| Crystal | Symmetry | Case | Functional | Remark | Result | experiment |
|---|---|---|---|---|---|---|
| Sr₂BeN₂ | #139 | - | PBE0-1/3 | - | theoretical minimum direct energy gap 3.098 eV | - |
| potassium aurate(III) | #63 | +0.75% (001) biaxial strain | PET-OMAD-S (machine-learned potential) | - | mean atomic volume 19.4 Å³/atom | unstrained KAuO2 (Pmmm): volume = 15.75 Å³/atom (diffraction) |
| VRuFe₄ | #216 | - | MACE-MPA-0 (machine-learned potential) | - | formation enthalpy -0.03 eV atom⁻¹ | - |
| Ga₅Al₃Sb₄As₄ | #38 | ε_[100] = +3%, uniaxial | PET-OMat-S (machine-learned potential) | without LO-TO splitting | highest optical phonon frequency at Γ 322 1/cm | - |
| Ca2PtSn | P4/mmm | - | r2SCAN | - | lattice parameter a 3.433 angstrom; cell parameter along the c axis 8.289 angstrom; crystallographic density Dx 6.696 g/cm^3; average nearest-neighbor distance 3.094 angstrom | - |
| BaFe₂C₂ | #139 | +3% (001) biaxial strain | LDA | - | DOS near EF (about ±0.2 eV) 0.485 states/eV per atom; average of the two in-plane principal stresses (tension taken as positive) 10.79 GPa | - |
| CaYIr₄ | #216 | - | rVV10 | - | mean atomic volume 18.7 Å³/atom | - |
| LaZrPd₂ | #123 | - | PBEsol | - | bulk modulus B0 102 GPa | - |
| Ba₂Al₃GaO₈ | #1 | - | r2SCAN | - | directionally averaged hole effective mass (harmonic mean) 1.736 m_e; highest zone-center phonon frequency of the computed cell 926.3 1/cm; mixing enthalpy with respect to Ama2 BaAl₂O₄ and Ama2 BaGa₂O₄ 2.710 meV atom⁻¹ | - |
| In₂Ga₂N₃Sb | #160 | - | PBEsol | - | bulk modulus B0 95 GPa | - |
| Mg₄P₂O | #139 | - | PBEsol | doubtful | directionally averaged hole effective mass (harmonic mean) 0.539 m_e | - |
| Ca2SnF8 | C2/m | +0.75% shear strain between [010] and [001] | r²SCAN+D3(BJ) | - | theoretical minimum direct energy gap 5.710 eV | - |